Formula; Symmetry; lab value; Theory; V/N [Å^3/atom]
Cr₃O₈B₂; P1̄; -; PBE; 9.1
Cs₂CaTe₂O₆; R3̄m; -; r2SCAN; 20.9
antimony(III) oxide; C2/m; Sb2O3 (Fd-3m): volume 17.17 Å³/atom (diffraction); PBE; 21.0
molybdenum beryllium silicide (MoBeSi); P4/nmm; -; PBE; 12.3